GaGeO3 (C2/c); hybrid DFT (HSE06); calculated min. direct gap: 3.36 eV; volumetric mass density: 5.16 g/cm³; E_compound − E_competing phases: 236 meV/atom
Sb2TeSe2 (R-3m); r2SCAN+rVV10; calculated min. direct gap: 0.55 eV
ordered Sr0.5Ca0.5O2 (C2/m); hybrid DFT (HSE06); calculated min. direct gap: 4.87 eV
HgTe (mercury telluride) (P3221); hybrid DFT (HSE06); calculated min. direct gap: 1.19 eV; vs experiment: HgTe (F-43m): band gap 0 eV (a semimetal, at an unstated temperature)
LaPrCr2O6 (Pmc21); hybrid DFT (HSE06) (remark: 4f levels left out); calculated min. direct gap: 4.45 eV
α-rubidium azide; HSEsol; calculated min. direct gap: 5.55 eV; calculated energy gap including spin-orbit interaction: 5.55 eV; volumetric mass density: 2.90 g/cm³; E_compound − E_competing phases: -86 meV/atom; vs experiment: density 2.788 g/cm³ (293 K)
TlCaBr3 (thallium calcium bromide) (Pnma); hybrid DFT (HSE06); calculated min. direct gap: 4.89 eV
CaAg2SnSe4 (I-4); hybrid DFT (HSE06); calculated min. direct gap: 1.57 eV; calculated energy gap including spin-orbit interaction: 1.50 eV
ZnTe (zinc telluride); r2SCAN+rVV10; calculated min. direct gap: 1.83 eV; vs experiment: band gap 2.26 eV (cubic, 300 K)
SrTm2O4 (Pnma); hybrid DFT (HSE06) (remark: 4f levels left out); calculated min. direct gap: 5.39 eV
ZnSe (zinc selenide); hybrid DFT (HSE06); calculated min. direct gap: 2.48 eV; vs experiment: band gap 2.67 eV (300 K, direct)
FeB2 (Pnma); r2SCANh; calculated min. direct gap: 1.37 eV; volumetric mass density: 6.14 g/cm³; E_compound − E_competing phases: 148 meV/atom
BeGeAs2 (I-42d); hybrid DFT (HSE06); calculated min. direct gap: 1.71 eV
ZnS2O6F2 (R-3); hybrid DFT (HSE06); calculated min. direct gap: 8.06 eV
PbPr2I2 (R-3m); hybrid DFT (HSE06) (remark: 4f levels left out); calculated min. direct gap: 0.68 eV
PmAg3Te3 (R-3); hybrid DFT (HSE06) (remark: 4f levels left out); calculated min. direct gap: 1.79 eV; calculated energy gap including spin-orbit interaction: 1.44 eV
In3GaSnSb2Te (Cm); hybrid DFT (HSE06); calculated min. direct gap: 0.42 eV
CuMg2InSe4 (I-42m); hybrid DFT (HSE06); calculated min. direct gap: 1.87 eV; calculated energy gap including spin-orbit interaction: 1.79 eV
Ce4Si3S12 (R3c); hybrid DFT (HSE06); calculated min. direct gap: 3.00 eV; vs experiment: band gap 2.38 eV (trigonal)
chalcopyrite silver indium selenide (I-42d); hybrid DFT (HSE06); calculated min. direct gap: 0.92 eV; calculated energy gap including spin-orbit interaction: 0.86 eV; vs experiment: band gap 1.25 eV (chalcopyrite), band gap 1.2 eV (chalcopyrite, 298 K)
Li2MoBr6 (R-3); hybrid DFT (HSE06); calculated min. direct gap: 1.25 eV
Li2CdSiS4 (Pmn21); hybrid DFT (HSE06); calculated min. direct gap: 3.90 eV; calculated energy gap including spin-orbit interaction: 3.88 eV; vs experiment: band gap 3.76 eV (orthorhombic)
TbBi2O4Br (P4/mmm); hybrid DFT (HSE06) (remark: 4f levels left out); calculated min. direct gap: 2.84 eV
SmErO3 (Pnma); hybrid DFT (HSE06) (remark: 4f levels left out); calculated min. direct gap: 6.26 eV; calculated energy gap including spin-orbit interaction: 6.23 eV
Ba3Sb2O (Pbam); hybrid DFT (HSE06); calculated min. direct gap: 1.04 eV; calculated energy gap including spin-orbit interaction: 0.89 eV
Cu3V2O8 (copper(II) orthovanadate) (P-1); hybrid DFT (HSE06); calculated min. direct gap: 3.48 eV; volumetric mass density: 4.21 g/cm³; E_compound − E_competing phases: 6 meV/atom; vs experiment: density 4.5 g/cm³ (mcbirneyite, calculated from X-ray cell)
Sn2As2Te5 (P-3m1); hybrid DFT (HSE06); calculated min. direct gap: 0.31 eV
Tl2GeTe5 (P4/mbm); hybrid DFT (HSE06); calculated min. direct gap: 0.19 eV; vs experiment: band gap 0.17 eV (Seebeck curve shape)
LiCuInGaTe4 (I-4); hybrid DFT (HSE06); calculated min. direct gap: 1.70 eV; calculated energy gap including spin-orbit interaction: 1.44 eV
ordered Sn0.25Ge0.75O2 (Immm); hybrid DFT (HSE06); calculated min. direct gap: 3.37 eV; calculated energy gap including spin-orbit interaction: 3.37 eV; volumetric mass density: 6.45 g/cm³; E_compound − E_competing phases: 42 meV/atom
Y2ScN3 (P-3m1); hybrid DFT (HSE06); calculated min. direct gap: 1.64 eV; calculated energy gap including spin-orbit interaction: 0.98 eV
PbTm2S4 (Pnma); hybrid DFT (HSE06) (remark: 4f levels left out); calculated min. direct gap: 3.17 eV; calculated energy gap including spin-orbit interaction: 2.69 eV